First-principles data

crystal  space group  theory  volume [Å³/atom]  experimental value
anatase-type SnO2  I41/amd  rigid-ion Morse (force field)  13  SnO2 (P42/mnm): volume = 11.91 Å³/atom (diffraction)